DFT results

Q: What does LDA give for monoclinic PbHg₅S₃Se₃ in Cm (remark: doubtful: it includes the strain energy of another functional's geometry)?
A: The ΔHf is -0.23 eV/atom.

Task: estimate the r²SCAN result for rutile germanium oxide in P4₂/mnm (remark: doubtful: it includes the strain energy of another functional's geometry).
Answer: ΔHf -1.82 eV/atom
In experiments on it, the formation enthalpy is -580.1 kJ/mol (298.15 K).

Q: What does GGA-PBE give for 21R-carborundum?
A: The ΔHf is -0.24 eV/atom.
Measurements on SiC (phase not stated) find a formation enthalpy of -62.76 kJ/mol (298 K).

Task: estimate the WC result for trigonal Sc₅AlN₆ in P31m (remark: doubtful: it includes the strain energy of another functional's geometry).
Answer: ΔHf -2.04 eV/atom